DFT results

Te2As2Se, neutral Te-on-Se antisite in a sheet, 60-atom cell / DFT (PBEsol) / calculated widest gap near the Fermi level 0.761 eV / calculated gap between filled and empty levels 0.761 eV
monoclinic WCl3Br (space group C2/m) / evGW0@r²SCAN (remark: doubtful) / calculated widest gap near the Fermi level 1.573 eV
spinel manganese dioxide / hybrid DFT (HSE06) (remark: not the ground state) / calculated widest gap near the Fermi level 3.043 eV / calculated gap between filled and empty levels 3.043 eV / largest spin moment on one atom 3.039 μB; vs experiment: MnO2 (P42/mnm): band gap = 0.26 eV (powder); MnO2 (rutile, P42/mnm): ordered moment = 2.34 μB (for Mn, neutron scattering)
SrHN (space group Cmcm), S substituting for N, 1 in 16 / DFT (PBEsol) (remark: doubtful: the cell isn't fully relaxed) / calculated widest gap near the Fermi level 0.417 eV / calculated gap between filled and empty levels 0.195 eV
monoclinic Al5NAs4 (space group Cm), neutral As_Al (site 2 of 5), simulation box of 50 atoms / PBE0-1/3 (remark: doubtful) / calculated widest gap near the Fermi level 1.508 eV / calculated gap between filled and empty levels 1.508 eV
monoclinic MgZn5SSe5 (space group Cm), Sb_Zn (site 1 of 5), substitution level 1/15 / DFT (PBEsol) (remark: doubtful) / calculated widest gap near the Fermi level 0.829 eV
1T-platinum disulfide (space group P-3m1), Fe_Pt, 16.7% Fe doping / hybrid DFT (HSE06) (remark: doubtful: the moment doesn't fit the electron count, so bands are partly filled on this k-mesh) / calculated widest gap near the Fermi level 0.853 eV / calculated gap between filled and empty levels 0.000 eV / net spin moment of the cell 1.5 μB / largest spin moment on one atom 1.460 μB; vs experiment: undoped PtS2 (P-3m1): band gap = 0.7 eV (powder, quoted from Hulliger)
gillardite (H6Cu3NiO6Cl2), neutral V_O, simulation box of 36 atoms / r²SCAN+rVV10 / calculated widest gap near the Fermi level 0.630 eV / calculated gap between filled and empty levels 0.610 eV
cubic CuInAl4O8 (space group F-43m) / hybrid DFT (HSE06) (remark: doubtful) / calculated widest gap near the Fermi level 1.630 eV
β-indium monoselenide (space group P63/mmc) / hybrid DFT (HSE06) / calculated widest gap near the Fermi level 1.223 eV / calculated gap between filled and empty levels 1.223 eV; vs experiment: band gap = 1.28 eV
monoclinic Ca2LaNbO6 (space group Pc) / hybrid DFT (HSE06) / calculated widest gap near the Fermi level 5.177 eV / calculated gap between filled and empty levels 5.177 eV
monoclinic CdZn3S2Se2 (space group Pm) / r²SCAN+D4 / calculated widest gap near the Fermi level 1.933 eV / calculated gap between filled and empty levels 1.933 eV
fergusonite gadolinium tantalate (space group C2/c) / RS-DDH / calculated widest gap near the Fermi level 5.938 eV / calculated gap between filled and empty levels 5.938 eV / largest spin moment on one atom 6.935 μB
monoclinic hafnium triselenide (space group P21/m) / HSE06+D3(BJ) / calculated widest gap near the Fermi level 0.684 eV / calculated gap between filled and empty levels 0.684 eV; vs experiment: optical gap = 1.02 eV (ZrSe3 type, diffuse reflectance spectroscopy)
rhombohedral RaSnF6 (space group R-3) / EV93 / calculated widest gap near the Fermi level 5.877 eV / calculated gap between filled and empty levels 5.877 eV
trigonal CaZn7O8 (space group P3m1), Li_Zn (site 1 of 3), 14.3% Li doping / r²SCANh (remark: doubtful: the moment doesn't fit the electron count, so bands are partly filled on this k-mesh) / calculated widest gap near the Fermi level 2.547 eV / calculated gap between filled and empty levels 0.000 eV / net spin moment of the cell 0.501 μB / largest spin moment on one atom 0.080 μB
orthorhombic germanium disulfide (space group Fdd2), B_Ge (site 1 of 2), substitution level 1/12 / ωB97X (remark: doubtful) / calculated widest gap near the Fermi level 6.756 eV / calculated gap between filled and empty levels 6.756 eV; vs experiment: undoped GeS2 (amorphous): optical gap = 3.07 eV
rhombohedral KInCl3 (space group R3), Br_Cl (site 2 of 2), 8.33% Br doping / DFT-LDA / calculated widest gap near the Fermi level 1.553 eV / calculated gap between filled and empty levels 1.553 eV
triclinic LiC2HO2 (space group P-1), As_O (site 2 of 2), substitution level 1/16 / hybrid DFT (HSE06) (remark: doubtful: the cell isn't fully relaxed) / calculated widest gap near the Fermi level 1.975 eV / calculated gap between filled and empty levels 1.975 eV / net spin moment of the cell 1 μB / largest spin moment on one atom 0.248 μB
triclinic Fe3Al2Si3 (space group P-1) / LMBJ / calculated widest gap near the Fermi level 0.277 eV / calculated gap between filled and empty levels 0.277 eV; vs experiment: band gap = 0.18 eV (polycrystal, Arrhenius plot of resistivity)
Ga7P4As3 (space group Cm), Mg substituting for Ga (site 7 of 7), 1 in 14 / optB86b-vdW / calculated widest gap near the Fermi level 0.932 eV / calculated gap between filled and empty levels 0.000 eV
chalcopyrite CuAlSe2 (space group I-42d), Fe substituting for Cu, 1 in 8 / hybrid DFT (HSE06) (remark: doubtful) / calculated widest gap near the Fermi level 1.299 eV; vs experiment: undoped CuAlSe2 (I-42d): band gap = 2.67 eV (295 K)
Ag2Cr3TaS8 (space group P2/m), neutral H interstitial, 28-atom cell / HISS (remark: not the ground state) / calculated widest gap near the Fermi level 1.468 eV / calculated gap between filled and empty levels 1.468 eV / net spin moment of the cell 19 μB / largest spin moment on one atom 3.012 μB
NaCl-type gallium nitride / rev-vdW-DF2 / calculated widest gap near the Fermi level 0.405 eV / calculated gap between filled and empty levels 0.405 eV; vs experiment: GaN (P63mc): band gap = 3.39 eV (bulk)
trigonal Cd6SSe5 (space group P31m), neutral V_Se (site 2 of 2), simulation box of 36 atoms / HISS+SOC (remark: doubtful: the k-points may have missed a band edge, or a crossing of bands) / calculated widest gap near the Fermi level 2.401 eV / calculated gap between filled and empty levels 2.401 eV
tetragonal Ba2OTe (space group P4/nmm), Br_O, substitution level 1/8 / DD-PBE0 / calculated widest gap near the Fermi level 2.128 eV / net spin moment of the cell 1 μB / largest spin moment on one atom 0.013 μB; vs experiment: undoped Ba2OTe (P4/nmm): optical gap = 3.0 eV (approximate value)
chalcopyrite ZnSiAs2 (space group I-42d) / hybrid DFT (HSE06) / calculated widest gap near the Fermi level 1.806 eV / calculated gap between filled and empty levels 1.806 eV; vs experiment: band gap = 1.74 eV (chalcopyrite, 300 K)
Li2MnSiO4 (space group Pmn21) / DD-RSH-CAM / calculated widest gap near the Fermi level 6.891 eV / calculated gap between filled and empty levels 6.891 eV / largest spin moment on one atom 4.657 μB
monoclinic Cs2CaSe2 (space group C2/c), neutral O_i, simulation box of 30 atoms / DFT-LDA / calculated widest gap near the Fermi level 1.955 eV / calculated gap between filled and empty levels 1.955 eV
tetragonal RbLi2F3 (space group I4/mmm), neutral V_F (4-fold site), simulation box of 30 atoms / hybrid DFT (HSE06) / calculated widest gap near the Fermi level 6.654 eV / calculated gap between filled and empty levels 1.700 eV / net spin moment of the cell 1 μB / largest spin moment on one atom 0.014 μB
tetragonal NaMg2AlS4 (space group I-42m), Si_Al, substitution level 1/8 / r²SCAN+D3(BJ) / calculated widest gap near the Fermi level 3.470 eV / calculated gap between filled and empty levels 0.353 eV
cubic MgInCl3 (space group Pm-3m), neutral Mg_In, simulation box of 40 atoms / hybrid DFT (HSE06) (remark: doubtful: the cell's symmetry or starting geometry may have kept it from a lower structure) / calculated widest gap near the Fermi level 1.914 eV / calculated gap between filled and empty levels 1.651 eV / net spin moment of the cell 1 μB / largest spin moment on one atom 0.234 μB